We ran r2SCAN meta-GGA on sodium lanthanum titanate (space group #25) (at 2.5 GPa) (remark: doubtful) and found that its average electron effective mass is 0.63 m₀.
We ran PBE+D3(BJ) on Mo2ReS6 (space group #8) (-3% (001) biaxial strain) and found that its V/N is 16 Å³ per atom.
We ran PET-OMat-S+D3(BJ) (machine-learned potential) on chalcopyrite CuInSe2 (space group I-42d) (-0.75% biaxial strain in the (001) plane) and found that its V/N is 24 Å³ per atom. Experiment gives unstrained CuInSe2 (I-42d) a volume of 24.26 Å³/atom (diffraction).
We ran DFT (PBE) on CuInAl4S8 (space group #160) (-0.5% (11-20) biaxial strain) and found that its total energy per atom referenced to zero strain is 0.527 meV/atom and its average of the two in-plane principal stresses (tension taken as positive) is -0.821 GPa.
We ran PET-OMAD-S (machine-learned potential) on Ca2LaCP (space group P4mm) (-0.75% biaxial strain in the (001) plane) and found that its V/N is 24 Å³ per atom.
When GaAlN2 (space group #160) is calculated with DFT-LDA, the V/N is 11 Å³ per atom.
We ran SCAN on VO2 (space group Pnma) (remark: doubtful: it includes the strain energy of another functional's geometry) and found that its ΔH_f is -2.6 eV/atom. Measurements on V2O4 (P21/c) find a formation enthalpy of -344 kcal/mol (298 K).
When RbGaH4 (space group #119) is calculated with DFT (PBEsol), the ΔH_f is -0.1 eV/atom.
When Zn5S4Te (space group I-4m2) is calculated with Stillinger-Weber (force field), the V/N is 22 Å³ per atom.
When titania (space group #137) (at 2 GPa) is calculated with MACE-MPA-0+D3(BJ) (machine-learned potential), the V/N is 10 Å³ per atom. Experiment gives TiO2 (P42/mnm) at ambient pressure a volume of 10.41 Å³/atom (diffraction).
When a sheet of ZnSiTe3 is calculated with DFT-LDA, the N(E) within ~0.2 eV of E_F is 0.356 states/eV per atom.
When Mn3Ni3AsP2 (space group #174) (-2.4% (0001) biaxial strain) is calculated with DFT (PBEsol), the calculated energy gap is 0.0 eV.
When TiNb3C2N2 (space group #156) (-0.5% (0001) biaxial strain) is calculated with r2SCAN meta-GGA, the calculated energy gap is 0.0 eV.
We ran DFT (PBE) on CdMnTe2 (space group #160) (remark: not the ground state) and found that its density is 5.147 g/cc, its average nearest-neighbor distance ⟨d_NN⟩ is 2.772 angstrom, its lattice parameter along the a axis is 4.602 angstrom, its c-axis lattice parameter is 22.30 angstrom and its shortest interatomic distance involving Cd is 2.854 angstrom.
When an ultrathin sheet of tungsten telluride is calculated with r2SCAN meta-GGA, the valence band maximum below the vacuum level is 4.9 eV.
When TlSbO2 (space group P4mm) is calculated with MACE-MPA-0+D3(BJ) (machine-learned potential) (remark: without LO-TO splitting), the highest phonon wavenumber at q = 0 (without LO–TO splitting) is 426 cm⁻¹.
We ran DFT-LDA on a sheet of VNi3Te8 (+2.25% biaxial strain in its plane) and found that its magnetic moment per atom is 0.1 Bohr magnetons per atom.
When LaBiScAlO6 (space group #85) is calculated with MACE-MPA-0 (machine-learned potential), the maximum phonon frequency at Γ (simulation cell) is 694.4 cm⁻¹ and the energy relative to the ordered I-4 structure is 7.523 meV/atom.
When Li7TaO6 (space group #146) is calculated with HSE06@PBE, the calculated energy gap is 6.4 eV.
We ran r2SCAN meta-GGA on GeSiS4 (space group #82) and found that its ΔH_f is -0.6 eV/atom.
We ran PBE+D3(BJ) on TaW3S4Se4 (space group #156) (under uniaxial strain of -1.5% in the [1-100] direction) and found that its lattice parameter along the a axis is 3.219 angstrom, its c-axis lattice parameter is 24.85 angstrom, its density is 8.681 g/cc, its average nearest-neighbor distance ⟨d_NN⟩ is 2.464 angstrom, its shortest Ta–neighbor distance in the first coordination shell is 2.444 angstrom and its longest Ta–neighbour distance in the first coordination sphere is 2.456 angstrom.
We ran r2SCAN meta-GGA on PtSn3P2 (space group #1) and found that its V/N is 23 Å³ per atom.
When hawleyite (cadmium(II) sulfide) (-0.5% (001) biaxial strain) is calculated with DFT-LDA, the total energy per atom referenced to zero strain is 0.339 meV/atom and the average of the two in-plane principal stresses (tension taken as positive) is -0.257 GPa.
We ran LDA+U on HfZrSi2O8 (space group #8) and found that its calculated direct band gap is 4.332 eV.
We ran B3LYP on inverse perovskite Ba3PbO (space group Pm-3m) (-2.4% biaxial strain in the (001) plane, other dimensions held) and found that its calculated direct band gap is 0.454 eV.
When HgMnS2 (space group Cm) is calculated with mBJ, the magnetic moment per atom is 0.0 Bohr magnetons per atom.
When FePdNi2 (space group #160) (under uniaxial strain of -3% in the [0001] direction) is calculated with DFT (PBEsol), the magnetic moment per atom is 1.1 Bohr magnetons per atom.
We ran PBE+D3(BJ) on rock-salt magnesium telluride and found that its energy difference ΔE with respect to the wurtzite phase is -34.68 meV/atom.
When TiTa2Si6 (space group #21) is calculated with DFT (PBE), the lattice parameter along the a axis is 4.770 angstrom, the lattice constant b is 8.292 angstrom, the c-axis lattice parameter is 6.597 angstrom, the density is 7.360 g/cc and the average nearest-neighbor distance ⟨d_NN⟩ is 2.572 angstrom.
When Al3GaSe6 (space group #146) is calculated with DFT (PBE), the density is 4.861 g/cc, the average nearest-neighbor distance ⟨d_NN⟩ is 2.548 angstrom, the lattice parameter along the a axis is 6.489 angstrom, the c-axis lattice parameter is 17.55 angstrom and the Se-site bond length averaged over the 4 nearest neighbours is 2.596 angstrom.
We ran PBE+D3(BJ) on Mg2Zn2TeSe3 (space group #42) and found that its orientationally averaged effective hole mass (harmonic average) is 0.369 m₀.
When Sn2GeC5 (space group #156) is calculated with SevenNet-l3i5 (machine-learned potential), the V/N is 13 Å³ per atom.